Computed values

| crystal | space group | system | expt. | method | remark | result |
|---|---|---|---|---|---|---|
| Mg2Zn3O5 | C2 | - | - | r²SCAN+D3(BJ)-ATM | - | hole mass (harmonic mean over directions) 1.040 m_e |
| monoclinic TaMo10 | C2/m, monoclinic | - | - | PBEsol+DMFT | - | largest lasting moment of a d shell in the paramagnet 0.069 μB; largest instantaneous moment of a d shell 1.753 μB; mass enhancement of the quasiparticles 1.093 |
| monoclinic Al5As3Sb2(010) surface | Cm, monoclinic | 8.3 Å thick film | - | HSE06 | - | mean distance to the nearest neighbour 2.479 Å; distance between the film's outermost nuclei 7.021 Å; shortest distance between two atoms 2.422 Å |
| HfPdAgIn | F-43m | (110) surface, 9.3 Å film | - | PET-OMAD-S (machine-learned potential) | - | surface energy 1.33 J/m² |
| monoclinic Bi2Sb4SeTe8 | C2/m, monoclinic | nanosheet, 2 layers thick | - | rVV10 | - | mean electron effective mass 0.08 electron masses |
| tetragonal GaAl4P2As3 | I-4m2, tetragonal | - | - | GGA-PBEsol | - | transverse speed of sound in a polycrystal 3.482 km/s; elastic Debye temperature 412.8 K |
| hexagonal HfNiGe | P63mc, hexagonal | - | - | PET-OMat-S (machine-learned potential) | - | shear modulus (Hill average) 84.39 GPa; Young's modulus (Hill average) 210.9 GPa; elastic constant C11 262.7 GPa; elastic constant C12 108.0 GPa; elastic constant C13 84.48 GPa; elastic constant C33 201.7 GPa |
| Cu2CdSnTe4 | I-42m | - | - | HSE06 | doubtful | calculated widest gap near the Fermi level 0.771 eV |
| VPdTe4 | - | Cr substituting for V in a sheet, 1 in 6 | - | HSE06 | - | density of states within about 0.4 eV of the Fermi level 0.303 states/eV per atom; spin polarisation near the Fermi level 6.63 %; net spin moment of the cell 8.371 μB; largest spin moment on one atom 2.968 μB |
| trigonal W2MoSe2Te4 | P3m1, trigonal | neutral tellurium antisite on the selenium site (site 1 of 2), 36-site supercell, all Δμ = 0 relative to the elemental phases | - | r²SCAN+rVV10 | - | formation energy 0.65 eV |
| tetragonal YGeS(100) surface | I4/mmm, tetragonal | 7.5 Å thick film | - | HISS | - | calculated band gap 0.00 eV |
| trigonal W2SSe3 | P3m1, trigonal | neutral selenium antisite on the sulfur site (site 2 of 2), 48-site supercell | - | HSEsol | - | calculated widest gap near the Fermi level 1.162 eV; calculated gap between filled and empty levels 1.162 eV |
| orthorhombic In2STe2(100) surface | Imm2, orthorhombic | 4.4 Å thick film | - | HSE06 | - | ionization potential 6.06 eV |
| M'-type yttrium tantalate | - | substitutional sodium on the yttrium site, on 1 of 4 sublattice sites | undoped YTaO4 (P2/c): band gap = 5.1 eV (powder, absorption edge and luminescence excitation) | HSE06 | - | calculated widest gap near the Fermi level 3.501 eV; calculated gap between filled and empty levels 0.000 eV; net spin moment of the cell 2 μB; largest spin moment on one atom 0.453 μB |
| monoclinic Sr2ZrSnO6 | P21/c, monoclinic | - | - | SG4 | - | calculated band gap 4.24 eV |
| orthorhombic YRuSi(010) surface | Pnma, orthorhombic | 8.6 Å thick film | - | BEEF-vdW | - | calculated band gap 0.00 eV |